compound & symmetry & functional & remark & result & experiment \\
\hline
2H-zinc(II) sulfide & - & PET-OMAD-S (machine-learned potential) & - & compression modulus 75 GPa & bulk modulus 80 GPa (energy-dispersive x-ray diffraction in a diamond anvil cell) \\
HgS & P3121 & DFT (PBEsol) & doubtful & DOS near E$_F$ (about ±0.4 eV) 0.266 states/eV per atom & - \\